Q: What does DFT (LDA) give for MgGa3O (Pm-3m, no. 221)?
A: The volume is 17 Å³/atom.

Task: estimate the DFT (PBEsol) result for zinc-blende ZnSe (F-43m) (+1.12% shear strain between [110] and [001]) (remark: without LO-TO splitting).
Answer: highest zone-center phonon frequency 211 cm-1
When unstrained ZnSe (zincblende, F-43m) is measured, the highest zone-centre phonon is 207 cm⁻¹ (Raman scattering).

Q: What does DD-r2SCANH give for TlGaSSe (C2/m, no. 12)?
A: The calculated band gap is 1.0 eV.

Task: estimate the hybrid DFT (HSE06) result for WMo2 (Fd-3m, no. 227).
Answer: lowest optical phonon at the zone centre (negative if imaginary) -30.31 cm⁻¹